Calculated properties

When TaWMo2P4 (space group Amm2) is calculated with TPSS (remark: doubtful: it includes the strain energy of another functional's geometry), the energy of formation is -0.65 eV/atom.
When Cu2ZnGeSe4 (I-42m) is measured, a = 5.606 Å (reported as stannite, Cu/Zn disorder likely, X-ray diffraction) and the density is 5.52 g/cm³ (stannite, X-ray). When stannite Cu2ZnGeSe4 (space group I-42m) is calculated with DFT-PBEsol, the lattice constant a is 5.562 Å, the lattice constant c is 11.10 Å, the density is 5.620 g/cm³ and the mean distance to the nearest neighbour is 2.389 Å.
We ran DFT-r2SCAN on cubic TiTaWCu (space group F-43m) and found that its electron-phonon coupling constant λ is 0.524 and its electrons' mean free path at 300 K is 3.611 nm.
We ran r²SCAN+D3(BJ) on monoclinic CuAgS (space group C2/m) and found that its density of states within about 0.4 eV of the Fermi level is 0.140 states/eV per atom and its highest zone-centre vibration of the computed cell is 288.3 cm⁻¹.
When tetragonal PdAuAgIn (space group I-4m2) is calculated with SevenNet-0 (machine-learned potential), the energy of formation is -0.28 eV/atom.
When tetragonal CaNiCuSi2 (space group I-4m2) is calculated with DFT-r2SCAN, the calculated band gap is 0.00 eV.
When tetragonal CuSc3As2Te2 (space group P-4m2) is calculated with DFT-HSE06, the volume is 29.5 Å³/atom.
We ran BEEF-vdW on tetragonal Ca2PtH4 (space group I4/mmm) and found that its lowest optical phonon at the zone centre (negative if imaginary) is 106.5 cm⁻¹.
When monoclinic ordered Cd0.5Hg0.5Se0.75Te0.25 (space group Pm) is calculated with DFT-PBEsol, the volume is 29.9 Å³/atom.
When Fe3PtMn2 (space group Cmmm) (on the lattice of Fe3PtPd2) is calculated with DFT-r2SCAN, the net moment is 2.81 μB/atom.
As measured, SiS2 (bulk chain structure of edge-sharing tetrahedra, Ibam) has a highest zone-centre phonon of 630 cm⁻¹ (Raman). When trigonal SiS2 (space group P3221) is calculated with HISS (remark: without LO-TO splitting), the top optical phonon is 574 cm-1.
When tetragonal PdPtAgGa (space group I4/mmm) ((001) plane strained biaxially by +1%) is calculated with DFT-r2SCAN, the density of states within about 0.2 eV of the Fermi level is 0.274 states/eV per atom, the energy relative to the unstrained cell is 1.555 meV/atom and the mean in-plane stress, positive in tension is 1.511 GPa.
When tetragonal CoNi2Ru (space group I4/mmm) is calculated with RPA@PBEsol (remark: doubtful: it includes the strain energy of another functional's geometry), the energy of formation is 0.19 eV/atom.
When monoclinic GaAl5P5As (space group Cm) (external pressure of 3 GPa) is calculated with GFN1-xTB (tight binding), the volume is 20.8 Å³/atom.
When tetragonal MgSeO4 (space group I-4) is calculated with DFT-PBEsol, the volume is 18.7 Å³/atom.
When BaMgAg2In (space group I-4m2) is calculated with N12, the density of states within about 0.2 eV of the Fermi level is 0.570 states/eV per atom.
Experiment gives Sb2Te3 (R-3m) a volume of 31.97 Å³/atom (302 K, diffraction). When tellurantimony (Sb2Te3) is calculated with SCAN+rVV10, the volume is 32.3 Å³/atom.
When monoclinic Ba2CaGeTe4 (space group P2/m) is calculated with DFT-r2SCAN, the energy of formation is -1.46 eV/atom.
When cubic FeGa (space group Pm-3m) is calculated with MS-PBEl, the net moment is 1.03 μB/atom.
When trigonal Sc2CF2 (space group P-3m1) is calculated with PBEsol+SOC, the mean electron mass is 0.59 m_e.
When 3R-TaSe2 (space group R3m) ([1-100]–[11-20] shear strain: +3%) is calculated with HSEsol, the density of states within about 0.2 eV of the Fermi level is 0.630 states/eV per atom and the mean Fermi velocity is 3.366 10⁵ m/s.
When orthorhombic Ag2Al (space group Cmcm) is calculated with DFT-PBEsol, the density of states within about 0.4 eV of the Fermi level is 0.268 states/eV per atom.
When rhombohedral NaAgPbSnCl6 (space group R3) is calculated with DFT-r2SCAN (remark: doubtful: two programs disagree under PBEsol), the birefringence (extraordinary less ordinary index) is -0.032.
We ran r²SCAN+rVV10 on orthorhombic NbTaCo (space group Imma) and found that its calculated band gap is 0.00 eV.
When Cd3BiClI2 (space group Pm) is calculated with DFT-HSE06, the energy of formation is -0.60 eV/atom.
When orthorhombic V2Ni (space group Fmmm) ((010) in-plane biaxial strain of +2%, no out-of-plane cell relaxation) is calculated with DFT-PBEsol (remark: without LO-TO splitting), the top optical phonon is 266 cm-1.
In experiments on unstrained CaO (Fm-3m), the highest zone-centre phonon is 311 cm⁻¹. When rock-salt CaO (space group Fm-3m) (+1.5% uniaxial strain along [110]) is calculated with DFT-PBEsol (remark: without LO-TO splitting), the top optical phonon is 283 cm-1.
We ran DFT-r2SCAN on Ba2GeS4 (space group Ama2) (on the lattice of Ba2SiS4) (remark: without LO-TO splitting) and found that its top optical phonon is 389 cm-1.
When monoclinic Cu2CdSiTe3Se (space group Cm) is calculated with MACE-MPA-0 (machine-learned potential), the volume is 27.5 Å³/atom.
When orthorhombic RuCo5 (space group Cmmm) is calculated with DFT-PBEsol, the energy of formation is 0.13 eV/atom.
We ran DFT-r2SCAN on tetragonal RbKMgH4 (space group I4mm) (external pressure of 20 GPa) and found that its static permittivity is 5.6.
When rhombohedral LiRhSe2 (space group R-3m) is calculated with PET-OMAD-S (machine-learned potential), the bulk modulus is 62 GPa.